Task: estimate the DFT-PBEsol result for Ga₃PSb₂ in Imm2.
Answer: unit cell dimension a 4.165 angstrom, cell length b 12.47 angstrom, unit-cell edge length c 5.869 angstrom, density 5.269 g cm⁻³ and nearest-neighbor distance averaged over all atoms 2.455 angstrom

Q: What does DFT-PBE give for W₂Co₉Ni₁₂B₆ in Fm3̄m?
A: The net spin moment is 0.24 μB/atom.

Q: What does DFT-PBE give for Pd₃Co₃GeSi₂ in P6̄?
A: The formation energy from the elements is -0.42 eV/atom.

Q: What does DFT-r2SCAN give for Ga₂CS in P3m1?
A: The V/N is 16.1 Å^3/atom.

Q: What does DFT-PBE give for Tb4Mn5Co3 in P63/mmc?
A: The unit cell dimension a is 5.273 angstrom and the unit-cell edge length c is 16.17 angstrom.

Q: What does PET-OMAD-S (machine-learned potential) give for hafnium oxysulfide in P2₁3?
A: The isotropic shear modulus μ (Hill approximation) is 57.40 GPa, the Hill-averaged Young's modulus is 151.8 GPa, the C11 is 213.5 GPa, the C12 is 106.8 GPa, the C44 is 60.29 GPa and the Poisson's ratio (Voigt–Reuss–Hill average) is 0.322.

Q: What does DFT-PBEsol give for Al₂PAs in R3m (+3% axial strain in the [0001] direction) (remark: without LO-TO splitting)?
A: The top zone-centre optical mode is 406 cm-1.

Task: estimate the DFT-PBEsol result for BaSc₂HfO₆ in P4/mmm.
Answer: formation energy from the elements -2.95 eV/atom

Task: estimate the DFT-PBE result for In₂Al₅ in R3̄m (+2.4% axial strain in the [112̄0] direction).
Answer: V/N 20.0 Å^3/atom

Q: What does DFT-r2SCAN give for WGeSi in Cm (-3% axial strain in the [010] direction)?
A: The unit cell dimension a is 8.671 angstrom, the cell length b is 3.170 angstrom, the unit-cell edge length c is 12.75 angstrom, the density is 11.26 g cm⁻³, the nearest-neighbor distance averaged over all atoms is 2.610 angstrom and the shortest Si nearest-neighbour distance is 2.575 angstrom.

Task: estimate the DFT-PBE result for In₆PAs₄Sb in R3 (-1% axial strain in the [11̄00] direction).
Answer: unit cell dimension a 7.552 angstrom, unit-cell edge length c 21.67 angstrom, density 5.276 g cm⁻³, nearest-neighbor distance averaged over all atoms 2.652 angstrom, shortest As nearest-neighbour distance 2.670 angstrom and d_max from As to its first coordination shell 2.702 angstrom

Q: What does vdW-DF-cx give for tungsten mononitride in P6₃/mmc?
A: The V/N is 10.1 Å^3/atom.
When WN (P-6m2) is measured, the volume is 10.23 Å³/atom (diffraction).

Task: estimate the PBE+SOC result for a 2D form of indium monosulfide.
Answer: mh* (harmonic average over directions) 3.464 mₑ

Task: estimate the DFT-PBE result for a 2D form of SnMoS₄ (remark: doubtful: the gap is so narrow that the bands may be inverted).
Answer: mh* (harmonic average over directions) 0.544 mₑ

Task: estimate the DFT-PBE result for InScO₃ in C2/m.
Answer: mh* (harmonic average over directions) 2.829 mₑ

Task: estimate the DFT-PBEsol result for wurtzite CdSe in P63mc (+1.6% biaxial strain in the (11-20) plane).
Answer: strain energy Es 2.826 meV per atom and mean biaxial stress (tension positive) 1.145 GPa